Computed values

Q: What does GAM give for Ba2Ca2SiGeS8 [No. 6]?
A: The volume is 26 Å³/atom.

Task: estimate the PBEsol result for Cd3MgS3Te [No. 160].
Answer: volume 26 Å³/atom

Task: estimate the LAK result for InAlSb2 [P-4m2] (at 1 GPa).
Answer: volume 33 Å³/atom

Q: What does BEEF-vdW give for Ca3AlGa2Si2TaO14 [No. 5]?
A: The volume is 13 Å³/atom.

Task: estimate the PET-OMat-S (machine-learned potential) result for In7AlN4P4 [No. 156].
Answer: volume 20 Å³/atom

Q: What does PBEsol give for Ag10InSn [No. 12]?
A: The volume is 18 Å³/atom.

Task: estimate the optB88-vdW result for Rb2NbSeCl5 [No. 107] (at 2 GPa).
Answer: volume 26 Å³/atom

Q: What does PBEsol give for SiGe [P-3m1] (+0.75% biaxial strain in the (0001) plane)?
A: The volume is 22 Å³/atom.

Q: What does r2SCAN+D3(BJ)-ATM give for Cd3Zn3S2Se4 [No. 156]?
A: The volume is 24 Å³/atom.

Task: estimate the MACE-MPA-0 (machine-learned potential) result for CeCuOS [No. 129].
Answer: volume 16 Å³/atom
As measured, it has a volume of 16.06 Å³/atom (diffraction).

Task: estimate the SCAN+rVV10 result for half-Heusler NaCdAs.
Answer: volume 23 Å³/atom
Experiment gives NaCdAs (Pnma) a volume of 22.71 Å³/atom (diffraction).

Task: estimate the HSE06 result for W4Nb3Mo [No. 8].
Answer: volume 16 Å³/atom

Task: estimate the PET-MAD-S 1.6+D3(BJ) (machine-learned potential) result for InGeS3 [No. 162].
Answer: volume 23 Å³/atom

Q: What does HSE06 give for LaCu2Ga3 [No. 191] (+0.8% biaxial strain in the (10-10) plane)?
A: The volume is 18 Å³/atom.

Task: estimate the PET-OMat-S (machine-learned potential) result for Hf2CN4 [No. 164] (-1% uniaxial strain along [0001]).
Answer: volume 12 Å³/atom

Q: What does SG4 give for GaAl3P2Bi2 [No. 160] (-0.75% biaxial strain in the (0001) plane)?
A: The volume is 25 Å³/atom.

Q: What does PBEsol give for InAl3As2Sb2 [No. 160] (+1.5% biaxial strain in the (0001) plane)?
A: The volume is 28 Å³/atom.

Q: What does LDA give for Hg3STe2 [No. 186]?
A: The volume is 31 Å³/atom.

Task: estimate the MS-B86bl result for LiTiRhPb [No. 216] (-0.5% uniaxial strain along [001]).
Answer: volume 16 Å³/atom

Q: What does HISS give for TiPtAl [No. 194]?
A: The volume is 15 Å³/atom.

Task: estimate the LDA result for In2STe2 [No. 109].
Answer: volume 39 Å³/atom

Q: What does B3PW91 give for K2MgPbTe4 [No. 121]?
A: The volume is 36 Å³/atom.

Q: What does AM05 give for LaZr3 [No. 123]?
A: The volume is 25 Å³/atom.

Q: What does PBEsol give for LiAlI4 [I-4]?
A: The volume is 39 Å³/atom.

Q: What does OFR2 give for ZrAu2Zn [P4/mmm]?
A: The volume is 17 Å³/atom.

Task: estimate the PET-OMAD-S (machine-learned potential) result for WSi5C6 [No. 156].
Answer: volume 11 Å³/atom

Q: What does LDA give for 4H-ZnS [P63mc]?
A: The volume is 19 Å³/atom.
Experiment gives it a volume of 19.81 Å³/atom (4-layer polytype, diffraction).

Task: estimate the MS2 result for Sc2TiAlN [P4/mmm].
Answer: volume 16 Å³/atom

Task: estimate the PBEsol result for MgFeGa [No. 107] (remark: not the ground state).
Answer: volume 14 Å³/atom

Q: What does HSE06 give for Zr3AgZn2 [No. 123] (-1.6% biaxial strain in the (001) plane)?
A: The volume is 19 Å³/atom.

Task: estimate the PET-OMat-S (machine-learned potential) result for In4GaAs3Sb2 [No. 160] (at 1.5 GPa).
Answer: volume 30 Å³/atom

Q: What does HSE06 give for YZrCd2 [No. 123]?
A: The volume is 24 Å³/atom.